DFT (LDA) predicts that tetragonal Mo2B has a volume per atom of 11.7 Å^3/atom. In experiments on it, the volume is 12.15 Å³/atom (diffraction).
DFT (PBEsol) predicts that tetragonal Al2NiTi (space group I4/mmm) (+1.5% [001] uniaxial strain) has an electronic density of states near the Fermi level (within about 0.2 eV) of 1.047 states/eV per atom, a mean Fermi speed of 2.061 10⁵ m/s and a largest atomic spin magnetic moment of 0.064 Bohr magnetons.
PET-OMat-S (machine-learned potential) predicts that trigonal NbTi2N3 (space group P-3m1) has a formation energy per atom of -1.50 eV/atom.
DFT (PBE) gives rhombohedral VScC2 (space group R-3m) a length of lattice vector a of 3.069 Å, a unit-cell parameter c of 15.41 Å, a volumetric mass density of 4.752 g/cm³, a mean NN distance of 2.150 Å, a d_min(V–first shell) of 2.108 Å and a maximum distance from V to its first-shell neighbors of 2.108 Å.
BLYP gives rhombohedral GaScY2N4 (space group R-3m) a calculated smallest direct gap of 1.513 eV.
DFT (PBEsol) gives tetragonal GaInRb2Se4 (space group I-42m) a lowest optical phonon frequency at Γ (imaginary shown as negative) of 59.64 cm^-1.
DFT (PBEsol) predicts that CoPtSi4 (space group P4/mmm) (remark: without LO-TO splitting) has a highest-frequency Γ mode without LO–TO splitting of 419 cm^-1.
DFT (LDA) gives hexagonal TiHI (space group P63/mmc) (remark: doubtful) a formation energy per atom of -0.19 eV/atom.
DFT (PBE) gives trigonal AlNbHfC (space group P-3m1) (ordered P-3m1 structure with 17% unlike-atom pairs) a formation energy per atom of -0.66 eV/atom.
PBE+D3(BJ) predicts that trigonal TiS2 (space group P-3m1) (-1.2% biaxial strain parallel to (0001)) has an out-of-plane strain normal to (0001) of 0.512 %.
DFT (LDA) gives rhombohedral Ti8C5 (space group R-3m) (-2.25% (0001) biaxial strain, out-of-plane dimension fixed) an electronic density of states near the Fermi level (within about 0.4 eV) of 0.504 states/eV per atom.
DFT (PBEsol) gives monoclinic Hg2BaSi2Te7 (space group Pc) a mean first-shell distance at the Te site of 2.593 Å.
DFT (PBEsol) predicts that trigonal Hf3Sr2BaO9 (space group P-3m1) has an electron effective mass of 0.46 mₑ.
PET-OMAD-S (machine-learned potential) predicts that BaIn2 (space group P4/nmm) (-4.5% uniaxial strain along [110]) (remark: without LO-TO splitting) has a highest-frequency Γ mode without LO–TO splitting of 135 cm^-1.
DFT (PBE) gives trigonal MoNbHf2N4 (space group P3m1) a length of lattice vector a of 3.006 Å, a unit-cell parameter c of 11.54 Å, a volumetric mass density of 11.07 g/cm³, a mean NN distance of 2.249 Å, a d_min(Hf–first shell) of 2.261 Å and a maximum distance from Hf to its first-shell neighbors of 2.276 Å.
DFT (r2SCAN) gives L12 NiAu3 (at a pressure of 6 GPa) a mean Fermi speed of 5.260 10⁵ m/s.
LDA (VWN) predicts that WMoTe4 (space group P-6m2) has an electron effective mass of 0.46 mₑ.
DFT (PBE) gives galena (PbS) (+1.2% shear, axes [001] and [110]) a strain energy of 0.247 meV/atom and a τ_shear of 0.241 GPa.
DFT (PBE) predicts that monoclinic Si2GeO6 (space group C2) (remark: doubtful) has a hole conductivity effective mass (directional harmonic mean) of 3.571 mₑ.
DFT (r2SCAN) gives hcp Sc (+1.5% biaxial strain parallel to (10-10)) a unit-cell parameter c of 5.269 Å, a volumetric mass density of 2.940 g/cm³, a mean NN distance of 3.260 Å, a d_min(Sc–first shell) of 3.260 Å, a maximum distance from Sc to its first-shell neighbors of 3.379 Å and an out-of-plane strain normal to (10-10) of -1.065 %. When unstrained Sc (hcp (A3), P63/mmc) is measured, a = 3.31, c = 5.25 Å. When unstrained Sc (hexagonal, P63/mmc) is measured, the density is 2.99 g/cm³ (298 K).
DFT (PBEsol) predicts that tetragonal CuBaTeF (space group P4/nmm) (remark: doubtful) has an ε(0) of 14.2.
CHGNet 0.3.0 (machine-learned potential) gives tetragonal FeNi3 (space group I4/mmm) (+2.4% biaxial strain parallel to (001)) a volume per atom of 11.1 Å^3/atom. In the lab, unstrained FeNi3 (Pm-3m) shows a volume of 11.14 Å³/atom (diffraction).
MACE-MPA-0 (machine-learned potential) gives tetragonal Hg2SSe (space group P-4m2) (+1% biaxial strain parallel to (001)) a volume per atom of 29.2 Å^3/atom.
SevenNet-l3i5 (machine-learned potential) gives tetragonal NiMn3N (space group P-4m2) (-1.2% biaxial strain parallel to (001)) (remark: doubtful) a volume per atom of 11.3 Å^3/atom. As measured, unstrained NiMn3N (Pm-3m) has a volume of 11.74 Å³/atom (diffraction).
DFT (LDA) predicts that GeSi4C4Sn (space group P3m1) (remark: doubtful) has an electronic density of states near the Fermi level (within about 0.2 eV) of 0.196 states/eV per atom.
DFT (PBE) gives SiGe (space group Pmma) (-2% biaxial strain in the (010) plane) a lowest optical phonon frequency at Γ (imaginary shown as negative) of 95.71 cm^-1.
DFT (PBEsol) gives HgZnS2 (space group P3m1) (at 1 GPa) a calculated smallest direct gap of 0.267 eV.
DFT (PBE) predicts that trigonal CoCuRu (space group P3m1) (remark: doubtful: it includes the strain energy of another functional's geometry) has a formation energy per atom of 0.22 eV/atom.
DFT (PBE) gives rhombohedral FeTiO3 (space group R3c) (+0.5% biaxial strain parallel to (0001)) a length of lattice vector a of 5.140 Å, a unit-cell parameter c of 13.75 Å, a volumetric mass density of 4.804 g/cm³, a mean NN distance of 1.942 Å, a d_min(Ti–first shell) of 1.912 Å and a maximum distance from Ti to its first-shell neighbors of 2.129 Å. Measurements on unstrained FeTiO3 (LiNbO3-type, R3c) find a = 5.124, c = 13.747 Å (hexagonal setting, synchrotron powder XRD). Measurements on unstrained FeTiO3 (wangdaodeite (LiNbO3 type), R3c) find a density of 4.9 g/cm³.
DFT (PBEsol) predicts that cubic Fe3Si (space group Pm-3m) has an electronic density of states near the Fermi level (within about 0.2 eV) of 0.890 states/eV per atom, a mean Fermi speed of 2.146 10⁵ m/s, a spin polarization near the Fermi level of -49.51 % and a largest atomic spin magnetic moment of 2.032 Bohr magnetons. Measurements on Fe3Si (DO3 ordered, Fm-3m) find an ordered moment of 1.35 μB (for Fe, polarized neutron diffraction).
HSE06@PBE predicts that CuAu-ordered AlGaN2 (-1.5% (110) biaxial strain, out-of-plane dimension fixed) has a calculated Eg of 4.19 eV.
DFT (PBE) predicts that CaLaSn2O6 (space group R32) has an electronic density of states near the Fermi level (within about 0.2 eV) of 0.117 states/eV per atom.